* hexagonal Co3 Rh1 (P-6m2), +0.5% strain applied along the [0001] axis: PBEsol density of states within about 0.2 eV of the Fermi level 1.113 states/eV per atom, mean Fermi velocity 2.935 10⁵ m/s, spin polarisation near the Fermi level -24.39 %, largest spin moment on one atom 1.729 μB, energy relative to the unstrained cell 0.290 meV/atom, uniaxial stress, positive in tension 1.875 GPa
* Zr4Te5S (C2/m), -3% biaxial strain in the (010) plane: LDA (remark: doubtful) density of states within about 0.2 eV of the Fermi level 0.383 states/eV per atom
* ScInGaNiO6 (R3): PBEsol density of states within about 0.2 eV of the Fermi level 0.448 states/eV per atom, spin polarisation near the Fermi level 100 %, largest spin moment on one atom 0.757 μB
* monoclinic Au3 Co3 Fe1 (Cm), uniaxial [100] strain of +3%, laterally clamped: PBEsol density of states within about 0.2 eV of the Fermi level 0.860 states/eV per atom, spin polarisation near the Fermi level -61.67 %, largest spin moment on one atom 2.784 μB, energy relative to the unstrained cell 8.183 meV/atom, uniaxial stress, positive in tension 6.161 GPa
* tetragonal Al2 La1 Pd1 Pt1 (P4/nmm): WC density of states within about 0.2 eV of the Fermi level 0.752 states/eV per atom
* orthorhombic Ni2 Y2 Zn1 (Immm): LDA density of states within about 0.2 eV of the Fermi level 0.662 states/eV per atom
* rhombohedral As2 Cr1 Se6 (R3), (0001) plane strained biaxially by +0.8%: r2SCAN+rVV10 density of states within about 0.2 eV of the Fermi level 0.569 states/eV per atom, spin polarisation near the Fermi level 75.37 %, largest spin moment on one atom 2.935 μB, energy relative to the unstrained cell 0.557 meV/atom, mean in-plane stress, positive in tension 0.504 GPa
* hexagonal FeGe (P6/mmm), +0.8% uniaxial strain along [11-20]: r2SCAN density of states within about 0.2 eV of the Fermi level 0.524 states/eV per atom, spin polarisation near the Fermi level 1.06 %, largest spin moment on one atom 2.384 μB; vs measured: unstrained FeGe (P6/mmm): ordered moment 1.7 μB (for Fe, roughly)
* tetragonal Nb3 P2 (P4/mbm), in the Nb3B2 lattice: OFR2 density of states within about 0.2 eV of the Fermi level 0.527 states/eV per atom
* PdNi2Sn (P4/mmm): PBEsol density of states within about 0.2 eV of the Fermi level 0.595 states/eV per atom, mean Fermi velocity 1.691 10⁵ m/s, shear modulus (Hill average) 78.83 GPa, Young's modulus (Hill average) 207.0 GPa, elastic constant C11 268.8 GPa, elastic constant C12 146.3 GPa
* hexagonal C1 Cd1 Zr2 (P63/mmc): WC density of states within about 0.2 eV of the Fermi level 0.705 states/eV per atom
* Hf2TiRu (P4/mmm): HSE06 density of states within about 0.2 eV of the Fermi level 0.797 states/eV per atom, mean Fermi velocity 4.144 10⁵ m/s
* Ir2Cu3Al3 (P3m1), +1.5% biaxial strain in the (0001) plane: LDA density of states within about 0.2 eV of the Fermi level 0.301 states/eV per atom
* monoclinic Ni3 Pt4 W2 (C2/m), +2.4% strain applied along the [100] axis: optB86b-vdW density of states within about 0.2 eV of the Fermi level 0.485 states/eV per atom
* orthorhombic In1 Ni2 (Cmcm), +1.5% strain applied along the [100] axis: PBEsol density of states within about 0.2 eV of the Fermi level 0.706 states/eV per atom, energy relative to the unstrained cell 0.483 meV/atom, uniaxial stress, positive in tension 0.943 GPa
* Os2Co3Ge (P-3m1): WC density of states within about 0.2 eV of the Fermi level 1.284 states/eV per atom, spin polarisation near the Fermi level -25.92 %, largest spin moment on one atom 0.657 μB
* monoclinic Ag1 Ni1 Sn2 (P21/m), -1.5% strain applied along the [010] axis: HSE12 density of states within about 0.2 eV of the Fermi level 0.273 states/eV per atom
* orthorhombic Ba3 Ga2 Ge2 (Immm): OFR2 density of states within about 0.2 eV of the Fermi level 0.372 states/eV per atom
* hexagonal Hf4 Ni3 (P6/mmm): LDA density of states within about 0.2 eV of the Fermi level 0.692 states/eV per atom
* rhombohedral Be1 Hg3 S1 Te3 (R3m): PBEsol density of states within about 0.2 eV of the Fermi level 0.057 states/eV per atom
* tetragonal Ba1 Cu1 Lu1 Ni1 O5 (P4mm): PBEsol+SOC density of states within about 0.2 eV of the Fermi level 0.410 states/eV per atom
* orthorhombic Ba5 Mg1 (Cmmm): r2SCAN density of states within about 0.2 eV of the Fermi level 1.267 states/eV per atom, shear modulus (Hill average) 6.58 GPa, Young's modulus (Hill average) 16.12 GPa, energy relative to the C2/m structure 19.64 meV/atom, Poisson's ratio (Hill average) 0.224, longitudinal speed of sound in a polycrystal 2.288 km/s
* Hf3IrAu2Al3 (P-62m): LDA+SOC density of states within about 0.2 eV of the Fermi level 0.545 states/eV per atom
* monoclinic Nb1 Pd1 Ta1 Te6 (Cm): HSEsol density of states within about 0.2 eV of the Fermi level 0.213 states/eV per atom